DFT results

* cubic LiMgHgBi (No. 216): HSE06 lattice constant a 7.152 Å, ρ 8.002 g/cc, avg. NN distance r_NN 3.097 Å
* rhombohedral YZr3Al8 (No. 160): PBEsol lowest zone-centre optic mode frequency (negative when imaginary) 125.5 cm⁻¹
* hexagonal BaAuO2 (No. 194): r²SCAN lattice constant a 4.224 Å, c-axis lattice parameter 12.04 Å, ρ 6.539 g/cc, avg. NN distance r_NN 2.102 Å, minimum first-shell distance around Au 1.911 Å, maximum first-shell bond length around gold 1.911 Å
* NaLi3B2F10 (C2/m), +1% biaxial strain in the (001) plane: LDA calculated direct band gap 7.103 eV
* Lu2Nb2S3O5 (P1): r²SCAN (remark: doubtful) average electron effective mass 1.70 m₀
* tetragonal Ga2SiSe (No. 122): TM (remark: doubtful: the cell isn't fully relaxed) enthalpy of formation -0.2 eV/atom
* rhombohedral InAl3As2Sb2 (No. 160): LDA elastic stiffness coefficient c13 32.43 GPa, elastic stiffness coefficient c33 118.0 GPa, elastic stiffness coefficient c44 29.30 GPa, VRH Poisson's ratio 0.268, estimated Vickers hardness (empirical correlation) 5.003 GPa, longitudinal acoustic velocity (polycrystalline average) 4.774 km/s
* tetragonal TiGeO4 (No. 119), biaxially strained by +2.4% in the (001) plane: HSEsol calculated band gap 3.9 eV
* Sn2TeSe5S (Cm): rVV10 Hill-averaged shear modulus G_H 15.02 GPa, polycrystalline Young's modulus (Hill) 38.97 GPa, highest Γ-point phonon frequency of the simulation cell 251.2 cm⁻¹, mixing energy relative to Sn2TeS6 and Sn2TeSe6 in the P-31m structure 1.724 meV per atom, VRH Poisson's ratio 0.298
* monoclinic In2Sb2Te3SSe2 (No. 6): rVV10 enthalpy of formation -0.1 eV/atom
* La3CuGe3 (Imm2), -2% biaxial strain in the (001) plane: HISS near-Fermi-level density of states (DOS, window half-width ≈ 0.2 eV) 0.650 states/eV per atom, energy difference ΔE with respect to the unstrained lattice 8.982 meV per atom, mean in-plane stress (negative in compression) -3.078 GPa
* orthorhombic NbTaW2Si2 (No. 42): r²SCAN near-Fermi-level density of states (DOS, window half-width ≈ 0.2 eV) 0.699 states/eV per atom
* monoclinic Mg2ZrO4 (No. 12): mBJ (remark: doubtful) average electron effective mass 2.08 m₀
* tetragonal TiVPd2Si4 (No. 123): N12 volume per atom 14 Å3/atom
* hexagonal Zr3RhSi3Ge2 (No. 189): HSE06 calculated band gap 0.0 eV
* CdI2-type SiS2 (No. 164), biaxially strained by +1.5% in the (0001) plane: BEEF-vdW (remark: without LO-TO splitting) ω_max(Γ) 547 cm⁻¹; vs experiment: unstrained SiS2 (bulk chain structure of edge-sharing tetrahedra, Ibam): highest zone-centre phonon 630 cm⁻¹ (Raman)
* monoclinic K2Ag2ThS4 (No. 12), under uniaxial strain of +1.6% in the [100] direction: optB88-vdW energy difference ΔE with respect to the unstrained lattice 1.277 meV per atom, uniaxial tensile stress (negative in compression) 1.079 GPa
* trigonal Ga3AsSb2 (No. 156), at 2 gigapascals: r²SCAN lattice constant a 4.188 Å, c-axis lattice parameter 10.26 Å, ρ 5.623 g/cc, avg. NN distance r_NN 2.527 Å, minimum first-shell distance around As 2.435 Å, maximum first-shell bond length around arsenic 2.525 Å
* B20 RuSi: PET-MAD-S 1.6 (machine-learned potential) (remark: without LO-TO splitting) ω_max(Γ) 405 cm⁻¹
* hcp Ru (P63/mmc), -1.5% uniaxial strain along [11-20]: PBEsol lowest zone-centre optic mode frequency (negative when imaginary) 197.7 cm⁻¹
* hexagonal Mo3Ru2Ni (No. 187): OFR2 volume per atom 14 Å3/atom
* cubic PtGe (No. 198): vdW-DF-cx (remark: without LO-TO splitting) ω_max(Γ) 220 cm⁻¹
* tetragonal CaSn2S3 (No. 139), uniaxial [100] strain of +1.5%, laterally clamped: PBEsol avg. NN distance r_NN 2.826 Å, minimum first-shell distance around Ca 2.815 Å, maximum first-shell bond length around calcium 2.878 Å
* hexagonal Pt3Zn (No. 187): PBEsol+SOC near-Fermi-level density of states (DOS, window half-width ≈ 0.2 eV) 0.805 states/eV per atom
* monoclinic TaWMoP3 (No. 8): MS-PBEl calculated band gap 0.0 eV
* trigonal Cs2LiInCl6 (No. 164): HSEsol calculated band gap 4.9 eV
* monoclinic CdZn3TeSe3 (No. 6): PBEsol (remark: doubtful) ε_s 11
* tetragonal Cs2MoOF5 (No. 107), biaxially strained by -3.6% in the (001) plane: LDA highest spin moment of any atom 0.812 μB, energy difference ΔE with respect to the unstrained lattice 5.478 meV per atom, mean in-plane stress (negative in compression) -1.373 GPa
* trigonal FrRb2Br3 (No. 164): PBEsol calculated band gap 4.0 eV
* antiperovskite Rb3OBr: PBEsol calculated direct band gap 0.377 eV
* tetragonal MoCu2Ag (No. 123): MACE-MPA-0 (machine-learned potential) enthalpy of formation 0.2 eV/atom
* trigonal Pb2SrS3 (No. 164): PBEsol average electron effective mass 0.22 m₀